{"compound": "gallium(III) antimonide", "space_group": "P4_2/mnm", "method": "DFT-LDA", "atomic volume [Å³/atom]": 29.2}
{"compound": "Ta3Nb3Cd3Ag", "space_group": "Amm2", "method": "PET-MAD-S 1.6 (machine-learned potential)", "atomic volume [Å³/atom]": 18.7}
{"compound": "RbP3", "space_group": "I4/mcm", "method": "r2SCAN+D3(BJ)", "atomic volume [Å³/atom]": 32.4}
{"compound": "stannite copper cadmium germanium sulfide", "method": "PET-MAD-S 1.6 (machine-learned potential)", "atomic volume [Å³/atom]": 19.8, "measured": "Cu2CdGeS4 (Pmn21): volume 19.85 Å³/atom (diffraction)"}
{"compound": "CaYIr4", "space_group": "F-43m", "method": "r²SCAN", "atomic volume [Å³/atom]": 17.8}
{"compound": "PbBi2SnO6", "space_group": "R3", "method": "r2SCAN+rVV10", "atomic volume [Å³/atom]": 15.3}
{"compound": "Bi3SbIn4O12", "space_group": "Pm", "method": "r²SCAN", "atomic volume [Å³/atom]": 13.7}
{"compound": "NaBaLaWO6", "space_group": "F-43m", "method": "MS1", "atomic volume [Å³/atom]": 15.8}
{"compound": "AuAg", "space_group": "Pmma", "method": "r²SCAN", "atomic volume [Å³/atom]": 17.4}
{"compound": "MgHfN2", "space_group": "I4_1/amd", "method": "GGA-PBEsol", "atomic volume [Å³/atom]": 11.0}
{"compound": "BeOsSn", "space_group": "I4mm", "method": "r²SCAN", "atomic volume [Å³/atom]": 14.4}
{"compound": "Ta3Ag", "space_group": "Pm-3n", "method": "GGA-PBEsol", "atomic volume [Å³/atom]": 17.4}